With N12-SX, we obtain for the La-Cu-Al compound LaCuAl5 [P4/mmm] a N(E) within ~0.2 eV of EF of 0.287 states/eV per atom.
Calculations on NaLaS2 [R-3m] with r2SCAN0 yield a calculated band gap Eg of 4.33 eV.
Calculations on calcium titanium sulfide (Ca6TiS8) [Fm-3m] with r2SCAN yield a volume of 23.7 Å3/atom.
Calculations on O5SeTi3 [P31m] with DD-PBE0 yield a calculated direct band gap of 3.294 eV.
Calculations on AgAuBr2Cl2 [P-1] with PET-MAD-S 1.6+D3(BJ) (machine-learned potential) yield a wavenumber of the lowest-lying optical phonon at the Brillouin zone centre (negative if imaginary) of 28.01 cm-1.
Calculations on GeS4Tl2Zn [I-42m] with HSE06 yield a volume of 24.4 Å3/atom.
With PET-OMAD-S (machine-learned potential), we obtain for Al2BeN4Si [I-42m] an isotropic shear modulus μ (Hill approximation) of 135.2 GPa, a Young's modulus (Voigt–Reuss–Hill average) of 332.2 GPa, a C11 of 309.6 GPa, a C12 of 146.5 GPa, a C13 of 148.1 GPa and a C33 of 335.0 GPa.
Calculations on C2GeSi5 [Pmm2] with LAK (remark: doubtful: it includes the strain energy of another functional's geometry) yield a heat of formation of 0.22 eV per atom.
With PBEsol, we obtain for barium magnesium cadmium germanide (Ba2MgCd3Ge4) [C222] (+0.5% biaxial strain in the (001) plane) (remark: doubtful) a N(E) within ~0.2 eV of EF of 0.400 states/eV per atom.
With vdW-DF3-opt2, we obtain for potassium mercury indium selenide (KHg2InSe4) [I222] a calculated band gap Eg of 1.04 eV.
With r2SCAN, we obtain for niobium palladium silicide (Nb2PdSi2) [Immm] (+1.5% uniaxial strain along [100]) a longest Nb bond length in the first coordination shell of 3.325 Å and an average Poisson strain of -0.469 %.
With PBEsol, we obtain for the Ba-Zn-Bi compound Ba4ZnBi5 [C2/m] a calculated band gap Eg of 0.00 eV.
Calculations on NbMoCN [R3m] (at 2.5 GPa) with PBEsol yield a wavenumber of the lowest-lying optical phonon at the Brillouin zone centre (negative if imaginary) of 164.8 cm-1.
Calculations on LaYPtRh [Amm2] with PBEsol yield a heat of formation of -0.94 eV per atom.
Calculations on Ca2Bi2O7 [C2/m] with r2SCAN+D3(BJ) yield a wavenumber of the lowest-lying optical phonon at the Brillouin zone centre (negative if imaginary) of -57.66 cm-1, a mean clamped-ion dielectric constant of 4.051 and a polarization-averaged long-wavelength refractive index of 2.013.
With HSE06+D3(BJ), we obtain for HfTi2S5Se [P3m1] (remark: doubtful) a calculated direct band gap of 0.647 eV.
Calculations on chalcopyrite BCuS2 (+1.5% uniaxial strain along [001]) with PBEsol+D3 yield a strain-induced change in total energy of 1.107 meV/atom and an applied uniaxial stress (σ > 0 for tension) of 1.744 GPa.
Calculations on CuMgZnAlS4 [I-4] with PBEsol yield a volume of 19.4 Å3/atom.
With PBEsol, we obtain for lead oxide (PbO2) [C2/m] (at 3 GPa) a N(E) within ~0.2 eV of EF of 0.121 states/eV per atom.
Calculations on Nb2BP [P63/mmc] with PBEsol yield a calculated band gap Eg of 0.00 eV.
Calculations on the Ta-W-Mo compound Ta4WMo [P4/mmm] with HSEsol (remark: without LO-TO splitting) yield a highest-frequency Γ mode without LO–TO splitting of 223 cm-1.
With HSE12s, we obtain for barium tantalum sulfide (BaTa2S6) [P-31m] an effective mass of electrons of 0.85 m₀.
With PBEsol, we obtain for BaSr4N2S2 [C2/m] (remark: doubtful) a mean clamped-ion dielectric constant of 6.159 and a polarization-averaged long-wavelength refractive index of 2.482.
With r2SCAN, we obtain for Cu3Sn [P63/mmc] (-2% biaxial strain in the (0001) plane) a volume of 13.8 Å3/atom. As measured, unstrained Cu3Sn (Cmcm) has a volume of 14.29 Å³/atom (293 K, diffraction).
Calculations on B2Al4P5As [P3m1] with HSE06 yield a calculated band gap Eg of 1.25 eV.
With LDA, we obtain for K2Na2SSe [P4mm] a volume of 25.2 Å3/atom.
Calculations on europium carbide (EuC2) [I4/mmm] (+3% biaxial strain in the (001) plane) with HSE06 yield a max. atomic spin moment ms of 6.881 μ_B, a strain-induced change in total energy of 10.48 meV/atom and a half-trace of the in-plane stress tensor (compression negative) of 2.848 GPa.
With LDA, we obtain for AsCa3I2MgP [Pm] a heat of formation of -1.45 eV per atom.
Calculations on potassium titanium ruthenium carbide (K2TiRuC6) [Fm-3m] with BLYP yield a heat of formation of 1.20 eV per atom.
With r2SCAN0, we obtain for sodium silver antimonide (Na3Ag3Sb2) [R-3m] a volume of 26.1 Å3/atom.
With LDA, we obtain for the Zr-Nb-Pt compound ZrNb2Pt [P42/mmc] a volume of 17.5 Å3/atom.
With r2SCAN, we obtain for Al2As4BIn [R3m] (remark: without LO-TO splitting) a highest-frequency Γ mode without LO–TO splitting of 616 cm-1.